Calculated properties

With r2SCAN+rVV10, we obtain for EuAlBS4 [#23] a magnetic moment of 1.00 Bohr magnetons per atom. With r2SCAN+U, we obtain for Na4Ti2Ta2O11 [R-3m] a magnetic moment of 0.00 Bohr magnetons per atom. With r2SCAN+rVV10, we obtain for CuFe2O2Cl4 [#84] a magnetic moment of 0.00 Bohr magnetons per atom. With DFT-PBE, we obtain for Cs3CuF6 [#225] a magnetic moment of 0.00 Bohr magnetons per atom. Calculations on Y3Ni4B4C3 [#139] with DFT-PBE yield a magnetic moment of 0.00 Bohr magnetons per atom. Calculations on CsMo2I2Br5 [#122] with r2SCAN+U+rVV10 yield a magnetic moment of 0.00 Bohr magnetons per atom. Calculations on LuHf2Ir3Sn3 [#44] with DFT-r2SCAN yield a magnetic moment of 0.00 Bohr magnetons per atom. With DFT-PBE, we obtain for CaMg2Bi2 [#164] a magnetic moment of 0.00 Bohr magnetons per atom. Calculations on La2PCl3 [#224] with r2SCAN+rVV10 yield a magnetic moment of 0.00 Bohr magnetons per atom. With HSE06+D3, we obtain for corderoite (Hg3S2Cl2) a magnetic moment of 0.00 Bohr magnetons per atom. Calculations on LiCa3Mg [R-3m] with r2SCAN+rVV10 yield a magnetic moment of 0.00 Bohr magnetons per atom. With r2SCAN+rVV10, we obtain for KTlAu2I4 [#97] a magnetic moment of 0.00 Bohr magnetons per atom. With r2SCAN+U+rVV10, we obtain for K2NaCrCl6 [#225] a magnetic moment of 0.00 Bohr magnetons per atom. Measurements on DyOCl (tetragonal PbFCl-type, P4/nmm) find a saturation moment per atom of 3.067 μB (single crystal, in a saturating field, along a, 2 K, magnetometry). With r2SCAN+rVV10, we obtain for DyOCl [#166] (remark: 4f moments left out) a magnetic moment of 0.00 Bohr magnetons per atom. Calculations on AsCl6 [#166] with r2SCAN+D4 yield a magnetic moment of 0.00 Bohr magnetons per atom. Calculations on Eu2ZrNb2O10 [#88] with DFT-r2SCAN (remark: the magnetic order is undecided) yield a magnetic moment of 0.80 Bohr magnetons per atom. With DFT-r2SCAN, we obtain for Mg2InSbTe2 [#156] a magnetic moment of 0.00 Bohr magnetons per atom. Calculations on CdFeF6 [#163] with r2SCAN+U yield a magnetic moment of 0.50 Bohr magnetons per atom. Calculations on Rb2AgAu [#225] with DFT-r2SCAN yield a magnetic moment of 0.00 Bohr magnetons per atom. Calculations on Na3LiMn2O6 [#12] with r2SCAN+U (remark: the magnetic order is undecided) yield a magnetic moment of 0.50 Bohr magnetons per atom. Experiment gives ZrMnP (Pnma) a net moment of 0.633 μB/atom (at 50 K, by magnetometry, on a single crystal). With DFT-r2SCAN, we obtain for ZrMnP [#62] (remark: the magnetic order is undecided) a magnetic moment of 0.70 Bohr magnetons per atom. Calculations on elpasolite Cs2NaInF6 with DFT-PBEsol yield a magnetic moment of 0.00 Bohr magnetons per atom. Calculations on Tl2SnF6 [#164] with DFT-HSE06 yield a magnetic moment of 0.00 Bohr magnetons per atom. With DFT-r2SCAN, we obtain for RbSr4Sb2I3 [R-3m] a magnetic moment of 0.00 Bohr magnetons per atom.